Simulation summary

## RaBe2P2 (space group I4/mmm)
HISS results
calculated E_g^dir: 1.376 eV
directional harmonic mean hole mass ⟨1/m_h*⟩⁻¹: 0.272 m_e

## Ba2CaIn2Sb4 (space group C2/m), (010) slab, 5.1 Å thin film
HSE06 results
calculated E_g^dir: 0.385 eV

## Ca2PdH4 (space group I4/mmm)
HSEsol results
calculated E_g^dir: 1.234 eV

## PbO (space group P212121), (100) surface, 7.9 Å film
r2SCAN+rVV10 results
calculated E_g^dir: 1.612 eV
experimental value: bulk PbO (P4/nmm): smallest direct gap 2.84 eV (300 K, optical absorption)